DFT-r2SCAN predicts that SrLaMnSbO6 [Pc] has a volume of 13.2 Å³ per atom. DFT-r2SCAN gives the Hf-Ni-Be compound HfNiBe4 [P-6m2] a volume of 10.7 Å³ per atom. HSE06+D3 predicts that tin diselenide (SnSe2) [I-42d] has a volume of 28.8 Å³ per atom. Experiment gives SnSe2 (P-3m1) a volume of 25.64 Å³/atom (diffraction). r2SCAN+rVV10 gives LiIn3Sb2Te2 [P-4m2] a volume of 33.6 Å³ per atom. DFT-r2SCAN gives V5P2N [Pbam] a volume of 11.4 Å³ per atom. DFT-r2SCAN gives CdAlSbTe [Pmn21] a volume of 32.1 Å³ per atom. DFT-r2SCAN gives Sc2Cu2P3 (scandium copper phosphide) [R-3m] a volume of 16.4 Å³ per atom. DFT-r2SCAN predicts that Zr2CSb [P63/mmc] has a volume of 18.0 Å³ per atom. DFT-r2SCAN predicts that CuZn3InS5 (copper zinc indium sulfide) [C2221] has a volume of 20.2 Å³ per atom. r2SCAN+rVV10 predicts that In2AlN3 (indium aluminum nitride) [Cmc21] has a volume of 13.5 Å³ per atom. r2SCAN+rVV10 predicts that the Ba-Pb-Bi compound BaPb2Bi2 [I4/mmm] has a volume of 36.4 Å³ per atom. r2SCAN+rVV10 gives Nd2RuAl3 [P63/mmc] a volume of 20.2 Å³ per atom. DFT-r2SCAN gives Sr2CaLa2Ti3O12 [P1] a volume of 12.9 Å³ per atom. DFT-HSE06 predicts that Sc4In2O9 (scandium indium oxide) [P-3c1] has a volume of 12.0 Å³ per atom. DFT-HSE06 gives Cu2CdSnSe2S2 [C2] a volume of 23.1 Å³ per atom. r2SCAN+rVV10 predicts that Y6Se2S3 [R-3m] has a volume of 23.3 Å³ per atom. DFT-HSE06 predicts that Na3ScBr6 (sodium scandium bromide) [P-31c] has a volume of 30.7 Å³ per atom. Experiment gives it a volume of 29.78 Å³/atom (diffraction). DFT-r2SCAN gives Zr3Ga2N (zirconium gallium nitride) [P4132] a volume of 16.4 Å³ per atom. DFT-HSE06 predicts that cadmium pyroniobate (Cd2Nb2O7) [Fd-3m] has a volume of 12.7 Å³ per atom. Experiment gives it a volume of 12.67 Å³/atom (diffraction). DFT-r2SCAN predicts that MgCr2Se4 (magnesium chromium selenide) [Fd-3m] has a volume of 21.9 Å³ per atom. r2SCAN+U predicts that Mn3Ga2O8 (manganese gallium oxide) [C2/m] has a volume of 10.9 Å³ per atom. DFT-r2SCAN gives ScNb3C4 (scandium niobium carbide) [Cmmm] a volume of 11.4 Å³ per atom. DFT-HSE06 predicts that stannite Cu2CdGeTe4 has a volume of 28.9 Å³ per atom. DFT-r2SCAN predicts that the Fe-Al compound Fe5Al6 [Immm] has a volume of 13.3 Å³ per atom. r2SCAN+rVV10 gives Mg2GaPN4 [Pmn21] a volume of 10.9 Å³ per atom. DFT-r2SCAN gives Sc2Ni2Zn [P4/m] a volume of 15.8 Å³ per atom. DFT-r2SCAN predicts that HfZr2O (hafnium zirconium oxide) [C2/c] has a volume of 17.7 Å³ per atom. DFT-r2SCAN gives BaSc2Se4 (barium scandium selenide) [Fd-3m] a volume of 30.5 Å³ per atom. DFT-r2SCAN predicts that SrLaAl3O7 (strontium lanthanum aluminum oxide) [Cmm2] has a volume of 13.6 Å³ per atom. DFT-r2SCAN predicts that the Mg-Ga compound Mg8Ga [I4/mmm] has a volume of 21.6 Å³ per atom. r2SCANh predicts that Sr6CaHf(BO3)6 [R-3] has a volume of 12.7 Å³ per atom. DFT-r2SCAN predicts that Cd6PtO8 (cadmium platinum oxide) [Fm-3m] has a volume of 13.6 Å³ per atom.